Computed values

crystal; space group; functional; formation energy [eV/atom]; measured
FeGa; R-3m, no. 166; r²SCAN; -0.10; -
Ni3Sn-type Ti₃In; -; r²SCAN; -0.18; -
monoclinic double perovskite Lu₂NiMnO₆; -; r2SCAN+U; -2.84; -
gallium(III) iodate (Ga(IO₃)₃); P6₃, no. 173; HSE; -0.49; -
Sc₆AsSe₅; C2/m, no. 12; GGA-PBEsol; -1.66; -
Mg₂NiIrO₆; R3, no. 146; r²SCAN; -1.73; -
BaAuAs; P6₃/mmc, no. 194; r²SCAN; -1.09; -
Ca₃TlBi₂; P4/mmm, no. 123; r2SCAN+rVV10; -0.76; -
Al₄SbAs₃; P-43m, no. 215; GGA-PBEsol; -0.33; -
ZrTeSe; P3m1, no. 156; r2SCAN+rVV10; -1.31; -
Ag₅Sn₂; C2/c, no. 15; r²SCAN; 0.06; -
CdGeO3; C2/c; HSE; -1.51; -
Zr₁₆GaSi₇; I422, no. 97; r²SCAN; -0.79; -
Nb2Cr2C3; R-3m; r2SCAN+rVV10; -0.35; -
YSc₂AsTe₃; P2₁/m, no. 11; r2SCAN+rVV10; -1.50; -
In₃AsP₂; Cc, no. 9; HSE; -0.34; -
pyrochlore erbium dititanate; -; r²SCAN; -3.68; -
Gd₃(BO₃)₂F₃; C2/c, no. 15; r²SCAN; -3.61; -
L12 VPt₃; -; r²SCAN; -0.52; VPt3 (I4/mmm): formation enthalpy = -110 kJ/mol, or -0.284 eV/atom (direct synthesis calorimetry at 1473 K)
Pt₅Cu₄Ge; P4/m, no. 83; r²SCAN; -0.25; -
SrSnP; P4/nmm, no. 129; r2SCAN+rVV10; -0.89; -
lithium manganese dioxide (LiMnO₂); Pmmn, no. 59; r2SCAN+U; -2.17; formation enthalpy = -839.4 kJ/mol (powder, 300 K)
lutetium vanadate (LuVO₄); Cmcm, no. 63; HSE; -3.04; -
K2HgSnTe4; I-42m; r2SCAN+rVV10; -0.69; -
PrZn; P6₃/mmc, no. 194; r2SCAN+rVV10; -0.24; -
PdV₂O₆; C2/c, no. 15; r2SCANh; -2.05; -
Sm₂AlGe₃; Pnma, no. 62; r²SCAN; -0.75; -
full-Heusler Pd₂HfSn; -; r²SCAN; -0.71; -
CsSmCdSe3; Cmcm; r2SCAN+rVV10; -1.61; -
SmAg₃Se₃; R-3, no. 148; r²SCAN; -0.86; -
Cu₂C₃Se₃; P-1, no. 2; r²SCAN; 0.17; -
Sr₈Cu₇HgF₃₂; Immm, no. 71; r2SCAN+U; -3.06; -